LDA run on LiAlPI (#160) finished: volume = 25 Å³/atom
PBE run on indium monotelluride (InTe) (#160), sheet, layer count 3 (remark: doubtful) finished: ionization potential = 4.8 eV
vdW-DF-C09 run on hcp silver (#194) finished: volume = 17 Å³/atom [experiment: volume 17.81 Å³/atom (diffraction)]
LDA run on ordered YSc0.5Al0.5N2 (#166) finished: lattice constant a = 3.225 Å, lattice constant c = 31.24 Å
MACE-MPA-0 (machine-learned potential) run on LiAlNi4Se8 (I-4m2), neutral Ni vacancy, 28-atom cell, from the pure elements finished: formation energy = 1.6 eV
PBEsol run on CdAs2O6 (P-31m) finished: lattice constant a = 4.881 Å, lattice constant c = 4.874 Å [experiment: a = 4.83, c = 4.87 Å (PbSb2O6 type)]
PBEsol run on CSi2 (P3m1), neutral C vacancy (site 1 of 2), 24-atom cell, C-rich (remark: doubtful: the cells may differ in a second way, such as a distortion that only some of them made, so their differences needn't come from the stated change) finished: formation energy = 0.8 eV
LDA run on SbBN2 (P-3m1), C substituting for N (next to 3 Sb), 1 in 16 (remark: doubtful: it includes the strain energy of another functional's geometry) finished: substitution energy = 3.9 eV
rev-vdW-DF2 run on HfTi3N2 (Amm2), (010) surface, 6.9 Å film (remark: doubtful: it includes the strain energy of another functional's geometry) finished: surface energy = 2.4 J/m2
r²SCAN run on PtSeTe (P-3m1), (10-10) surface, 10.2 Å film finished: density of states within about 0.2 eV of the Fermi level = 0.251 states/eV per atom
PBE run on hafnium nickel tin half-Heusler finished: volume = 19 Å³/atom [experiment: volume 18.77 Å³/atom (diffraction)]
MACE-MPA-0+D3(BJ) (machine-learned potential) run on Sb2SeTe2 (Cm) finished: volume = 30 Å³/atom [experiment: Sb2SeTe2 (R-3m): volume 30.32 Å³/atom (302 K, diffraction)]
PBEsol run on zinc-blende tin carbide(110) surface, H-passivated thin film, t = 8.9 Å finished: electron affinity = 2.8 eV
PBE run on Pb4SnSe4Te (#8), neutral Sn on the Se site (SnSe) (site 4 of 4), 30-atom supercell, referenced to the pure elements (remark: doubtful: it includes the strain energy of another functional's geometry) finished: formation energy = 2.3 eV
LDA run on TiNiSi2 (#123), Pd dopant on a Ni site (PdNi), x_Pd = 25% finished: lattice constant a = 3.806 Å, lattice constant c = 3.466 Å, mean distance from the doped site to its 12 nearest neighbours = 2.670 Å, change in volume per atom = 3.085 %
HSE06@PBE run on ordered In0.5Ga0.5S0.5Se0.5 (#186) finished: theoretical band gap = 1.3 eV
rigid-ion Morse (force field) run on magnesium metasilicate (MgSiO3) (#12) finished: bulk modulus = 145 GPa [experiment: MgSiO3 (perovskite, Pnma): bulk modulus 254 GPa (K' fixed at 4, high-pressure X-ray diffraction)]
MACE-MPA-0+D3(BJ) (machine-learned potential) run on thortveitite-type indium disilicate(110) surface, 15.6 Å thick film finished: surface energy = 1.0 J/m2
PBEsol run on C (Fd-3m), (111) surface, 4.1 Å film, hydrogen-capped finished: ionization potential = 4.1 eV
LDA run on hcp Rh (P63/mmc) finished: volume = 13 Å³/atom [experiment: Rh (Fm-3m): volume 13.75 Å³/atom (diffraction)]
PBE run on face-centered cubic cobalt finished: volume = 11 Å³/atom [experiment: volume 11.13 Å³/atom (291 K, diffraction)]
PBE run on ordered In0.25Ga0.25Al0.5Sb (#115) finished: bulk modulus = 45 GPa
PBE run on lithium manganese arsenate (LiMnAsO4) (#82), (100) facet, 7.5 Å thick film finished: mean distance to the nearest neighbour = 1.784 Å, distance between the film's outermost nuclei = 6.993 Å, shortest distance between two atoms = 1.677 Å
PBE run on CsTlClI(110) surface (#99), 14.1 Å thick film finished: mean distance to the nearest neighbour = 3.198 Å, distance between the film's outermost nuclei = 10.55 Å, shortest distance between two atoms = 2.907 Å
PBE+D3(BJ) run on tetradymite-type Bi2Se2Te, sheet, 1-layer-thick film finished: formation energy = -0.2 eV/atom
r2SCAN+rVV10 run on Mo3ReS7Te (#156), neutral vacant S site (VS) (site 6 of 7), 36 atoms/cell finished: density of states within about 0.4 eV of the Fermi level = 0.243 states/eV per atom
r²SCAN run on TaTiB4 (#191), neutral vacant B site (VB), 24-atom supercell, referenced to the pure elements (remark: doubtful: it includes the strain energy of another functional's geometry) finished: formation energy = 1.1 eV
LDA run on Ba2YCu3O8 (#123) finished: density of states within about 0.4 eV of the Fermi level = 0.515 states/eV per atom
PBEsol run on niobium carbide (NbC) (#71) finished: density of states within about 0.4 eV of the Fermi level = 0.360 states/eV per atom, Drude plasma energy (mean over directions) = 7.550 eV, resistivity times mean free path, ρλ (mean over directions) = 7.145 10⁻¹⁶ Ω m²
PBE run on zinc-blende gallium nitride(110) surface (#216), 9.6 Å thick film finished: theoretical band gap = 1.5 eV [experiment: bulk GaN (zincblende, F-43m): band gap 3.3 eV (0 K, direct)]
r²SCAN run on Sr2SnBiP2 (#99) finished: elastic constant C44 = 16.03 GPa
RPBE run on ordered Hg0.5Zn0.5S (#160), neutral S on the Hg site (SHg), 28 atoms/cell finished: net spin moment of the cell = 2 μB, largest spin moment on one atom = 0.920 μB